First-principles data

At the r²SCAN level, triclinic InGa7O12 (#2) shows a ΔEf of -2.05 eV/atom.

At the r²SCAN level, tetragonal SrTiO3 (#99) shows a ΔEf of -3.45 eV/atom. Experiment gives SrTiO3 (Pm-3m) a formation enthalpy of -400.9 kcal/mol (298 K).

At the r²SCAN+rVV10 level, monoclinic LiSrScTe3 (#11) shows a ΔEf of -1.54 eV/atom.

According to r²SCAN, a random mixed crystal of Ba2LaNb0.5Bi0.5O6 (#12) has a ΔEf of -2.95 eV/atom.

According to r²SCAN+rVV10, a random mixed crystal of Sc2Te0.312S2.688 (#70) has a ΔEf of -2.11 eV/atom.

At the r²SCAN level, monoclinic GaAlO3 (#12) shows a ΔEf of -2.70 eV/atom.

At the r²SCAN+rVV10 level, orthorhombic In4Te3 (#58) shows a ΔEf of -0.38 eV/atom. In experiments on it, the formation enthalpy is -235.5 kJ/mol (powder, 298.15 K, bomb calorimetry of the reaction with Te to InTe).

At the r²SCAN level, orthorhombic Bi2Al4O9 (#55) shows a ΔEf of -2.66 eV/atom.

According to r²SCAN, a random alloy of Sc0.5Y0.5Ge (Cmcm) has a ΔEf of -0.91 eV/atom.

At the r²SCAN level, a random mixed crystal of Cu2CdSiSe2.5S1.5 (#31) shows a ΔEf of -0.53 eV/atom.

At the r²SCAN level, a random mixed crystal of Fe0.75Co0.25Si (#198) shows a ΔEf of -0.33 eV/atom.

At the r²SCAN level, a random mixed crystal of AgGa0.367Al0.633O2 (#166) shows a ΔEf of -1.90 eV/atom.

According to r²SCAN+rVV10, tetragonal AgInTe2 (#122) has a ΔEf of -0.33 eV/atom. Experimentally, AgInTe2 (I-42d) has a formation enthalpy of -115 kJ/mol, or -0.298 eV per atom (at 298 K, by electromotive force measurements).

At the r²SCAN level, a random alloy of Ti2Al0.75Sn0.25C (P63/mmc) shows a ΔEf of -0.81 eV/atom.

According to r²SCAN, a random mixed crystal of Zr0.5Hf0.5Ge2 (#63) has a ΔEf of -0.55 eV/atom.

At the r²SCAN+rVV10 level, a random mixed crystal of Pb0.5Sc0.5S (#225) (remark: The cell didn't keep the structure that is given, since its atoms moved up to 1.8 Å from their sites and it was strained by 10%, so its values are those of a distorted form) shows a ΔEf of -1.36 eV/atom.